DFT results

Al3P2As [Imm2, #44], -0.8% (001) biaxial strain; GFN1-xTB (tight binding); average volume per atom 21.3 Å^3/atom
Pt3Pd5 [R-3m]; PET-OMAD-S (machine-learned potential); average volume per atom 14.7 Å^3/atom
K2Ca2BiAs [P4mm, #99], +1.5% (001) biaxial strain; DFT-PBEsol; average volume per atom 36.6 Å^3/atom
ScBiO3 [Cc]; DFT-r2SCAN; average volume per atom 13.8 Å^3/atom [observed: ScBiO3 (C2): volume 13.73 Å³/atom (diffraction)]
Hf2CrMn3 [R-3m, #166], uniaxial strain ε = -1.5% along [1-100]; MACE-MPA-0 (machine-learned potential); average volume per atom 14.5 Å^3/atom
VNb2C2 [Immm]; DFT-PBEsol; average volume per atom 11.9 Å^3/atom
HfTiGaC [P-3m1, #164]; DFT-PBEsol; average volume per atom 14.7 Å^3/atom
Ba2AgCuSb2 [P-6m2]; mBEEF; average volume per atom 30.6 Å^3/atom
ZnSb2 [Pna21, #33]; DFT-PBEsol; average volume per atom 30.5 Å^3/atom
NaPdO6Br [P312, #149]; DFT-PBEsol; average volume per atom 12.4 Å^3/atom
L12 Cu3Al; EAM (force field); average volume per atom 13.3 Å^3/atom
NaTlSSe [I212121, #24]; BLYP (remark: doubtful: it relaxed to a cell whose proportions differ from the given one's by over 8%); average volume per atom 33.5 Å^3/atom